DFT results

Crystal  Space group  System  Method  Remark  Net magnetic moment [μB/atom]  experiment
lead(II) chromate (PbCrO4)  Cmmm, No. 65  (010) slab, d_slab = 13.4 Å  GGA-PBEsol  -  0.3  -
FePdSnPb3 intermetallic  C2, No. 5  -  GGA-PBE  -  0.4  -
Mn3Sn  P63/mmc  (0001) surface, 8.5 Å film  r²SCAN  -  2.4  -
MnCoFe3Ni3 intermetallic  P-4m2, No. 115  -  revPBE  -  1.8  -
YFeNi4  P-6m2  -  r²SCAN  -  0.7  YFeNi4 (alloy, P6/mmm): saturation moment per atom 0.6667 μB (4 K, magnetometry up to 21 kOe)
ScFeCl6 (scandium iron chloride)  -  ultrathin sheet  GGA-PBEsol  -  0.6  -
MnFe  Pm-3m  (110) surface, 7.8 Å film  DFT-LDA  doubtful  0.4  -
manganese monoselenide (MnSe)  P63/mmc, No. 194  -  GGA-PBEsol  not the ground state  2.0  -
V2CoNiSiGe  I212121  -  RPBE  -  0.1  -
FeCoNi  P3m1  -  optB88-vdW  -  1.5  Fe0.333Co0.333Ni0.333 (alloy, Fm-3m): saturation moment per atom 1.702 μB (5 K, SQUID magnetometry)
spinel CdCr2S4  Fd-3m  -  BLYP  -  0.9  saturation moment per atom 0.8286 μB (single crystal, 4.5 K, SQUID magnetometry at 1 T)
Ni6GeAl  P4/mmm, No. 123  -  GGA-PBE  -  0.1  -